Simulation summary

| compound | space group | case | method | remark | highest Γ-point phonon frequency [cm^-1] | measured |
|---|---|---|---|---|---|---|
| TaNb2Mo3Al2 | C2 | - | SevenNet-l3i5 (machine-learned potential) | without LO-TO splitting | 329 | - |
| aluminum arsenide | - | +2% biaxial strain in (111), no Poisson relaxation | PBEsol | without LO-TO splitting | 341 | unstrained AlAs (zinc blende, F-43m): highest zone-centre phonon 363 cm⁻¹ (Raman) |
| RhPtZnIn | Pmmm | - | PBEsol | without LO-TO splitting | 226 | - |
| Hf2TiSe3Te3 | P3m1 | at 1.5 GPa | rVV10 | without LO-TO splitting | 256 | - |